| Formula | Space group | Case | Theory | Remark | Result | experiment |
|---|---|---|---|---|---|---|
| Li₂AgAu₅ | C222, #21 | - | DFT-LDA | - | V/N 15.5 Å^3/atom | - |
| Li3Ag | P63/mmc | (0001) surface, 11.6 Å film | WC | - | calculated VBM–CBM gap 0.00 eV | - |
| CsTlClI | P4mm | (110) surface, 17.1 Å film | HSE06@PBE | - | calculated Eg (direct) 3.326 eV | - |
| IrCo₃Ru₂ | P3̄m1, #164 | - | DFT (PBEsol) | - | net magnetization 0.77 Bohr magnetons per atom | - |
| B₄SbAs₃ | P4̄3m, #215 | - | DFT-LDA | - | shear modulus (VRH average) 120.8 GPa; E_Hill 277.7 GPa; Hill-averaged Poisson ratio 0.150; estimated Vickers hardness (empirical correlation) 18.24 GPa; longitudinal wave velocity of the polycrystalline aggregate 7.187 km s⁻¹; isotropic aggregate VS 4.613 km s⁻¹ | - |
| δ′-Ti2N | I41/amd | (100) surface, 4.1 Å film | r2SCAN meta-GGA | - | work function 3.36 eV | - |
| Fe | - | (001) film, about 10 Å thick, with Mn for the outermost Fe | DFT (PBEsol) | - | net magnetization 2.50 Bohr magnetons per atom | - |
| NbSiC₂ | P6₃mc, #186 | (101̄0) face, 8.2 Å film | DFT-LDA | - | mean nearest-neighbor separation 1.894 Å; slab thickness between the outermost nuclei 7.690 Å; shortest interatomic distance 1.788 Å | - |
| BPS₄ | I4̄, #82 | - | DFT (PBEsol) | - | elastic modulus C33 68.20 GPa; elastic modulus C44 45.95 GPa; highest zone-center phonon frequency of the computed cell 673.3 cm-1; Hill-averaged Poisson ratio 0.209; longitudinal wave velocity of the polycrystalline aggregate 5.506 km s⁻¹; isotropic aggregate VS 3.340 km s⁻¹ | - |
| WC-type MoN | - | (112̄0) face, 7.2 Å film | DFT (PBE) | - | mean nearest-neighbor separation 2.119 Å; slab thickness between the outermost nuclei 5.607 Å; shortest interatomic distance 2.066 Å | - |
| MnNiO2 | P4/mmm | (110) surface, 4.4 Å film | DFT-LDA | not the ground state; doubtful | near-Fermi-level density of states (DOS, window half-width ≈ 0.2 eV) 0.723 states/eV per atom; spin polarization P close to the Fermi level -38.70 % | - |
| epsilon-HfH2 | I4/mmm | - | PET-MAD-S 1.6 (machine-learned potential) | doubtful: it relaxed to a cell whose proportions differ from the given one's by over 8% | V/N 8.7 Å^3/atom | volume 8.79 Å³/atom (diffraction) |
| InGaAlAs₃ | Imm2, #44 | (100) face, 4.2 Å film | DFT (PBE) | - | mean nearest-neighbor separation 2.468 Å; slab thickness between the outermost nuclei 2.747 Å; shortest interatomic distance 2.419 Å | - |
| In₂GaSbAs₂ | P3m1, #156 | (112̄0) face, 8.6 Å film | PW91 | doubtful: it includes the strain energy of another functional's geometry | E_surf 0.35 J/m2 | - |
| CoFe | P2/c, #13 | - | DFT (PBEsol) | - | shortest interatomic distance 2.413 Å | - |
| WTaS3Se | P3m1 | - | r²SCAN+D3(BJ) | - | near-Fermi-level density of states (DOS, window half-width ≈ 0.4 eV) 0.324 states/eV per atom | - |
| Sr₅Si₂Se | P4/mmm, #123 | La dopant on a Sr site (4-fold site), 5% La | WC | - | near-Fermi-level density of states (DOS, window half-width ≈ 0.4 eV) 0.635 states/eV per atom | - |
| InGaAsP | I2₁2₁2₁, #24 | - | DFT (PBEsol) | - | average nearest-neighbor distance around As (CN = 4) 2.539 Å | - |
| CsMn₂P₂ | I4/mmm, #139 | - | DFT (PBE) | - | lattice constant a 3.817 Å; lattice constant c 14.80 Å | a = 4.098, c = 14.215 Å (diffraction) |
| Ti2SiGe | C2/m | (010) surface, 7.3 Å film | DFT (PBE) | - | near-Fermi-level density of states (DOS, window half-width ≈ 0.2 eV) 0.876 states/eV per atom | - |
| RuNiGe₂ | Pmn2₁, #31 | (010) face, 17.0 Å film | DFT (PBE) | - | work function 4.49 eV | - |
| ordered Mg₀.₂Zn₀.₈O | R3m, #160 | - | PBEsol+D3(BJ) | - | enthalpy of formation -1.77 eV per atom | - |
| Ti3B2Si | P63/mmc | N substituting for B, 8.33% N | DFT-LDA | - | near-Fermi-level density of states (DOS, window half-width ≈ 0.4 eV) 0.540 states/eV per atom | - |
| ZrSeTe | P-6m2 | As substituting for Se, 1 in 8 | DFT-LDA | - | substitution energy E_sub 1.31 eV | - |
| YPb2TaO6 | Amm2 | (010) surface, 6.2 Å film | DFT (PBE) | - | mean nearest-neighbor separation 2.065 Å; slab thickness between the outermost nuclei 5.193 Å; shortest interatomic distance 1.775 Å | - |
| GeSiC | P3m1, #156 | (112̄0) face, 8.3 Å film | PET-OMat-S (machine-learned potential) | - | E_surf 0.91 J/m2 | - |
| ordered Zr₀.₅Ti₀.₅O₂ | C2/m, #12 | - | DFT (PBE) | - | enthalpy of formation -3.22 eV per atom | Zr0.5Ti0.5O2 (orthorhombic alpha-PbO2 type, disordered, Pbcn): formation enthalpy -3.481 eV/atom (powder, 298 K, oxide-melt solution calorimetry with tabulated oxide enthalpies) |
| LaYSc2O6 | Cm | - | HSE06 hybrid DFT | - | calculated VBM–CBM gap 4.83 eV | - |
| Ge₂BiSb₃Te₈ | Pm, #6 | neutral Te monovacancy (site 6 of 8), 28-atom cell | LAK | - | calculated HOMO-LUMO energy gap ΔEHL 0.103 eV | - |
| Sr₂CoH₆ | Fm3̄m, #225 | - | DFT (PBEsol) | - | near-Fermi-level density of states (DOS, window half-width ≈ 0.2 eV) 0.179 states/eV per atom | - |
| RbNaBeF₄ | P6₃, #173 | - | PBEsol+D3(BJ) | - | V/N 15.8 Å^3/atom | - |
| Mg₂PdAg | P4/mmm, #123 | Pb dopant on an Ag site, 1 in 8 | DFT (PBEsol) | - | near-Fermi-level density of states (DOS, window half-width ≈ 0.4 eV) 0.330 states/eV per atom | - |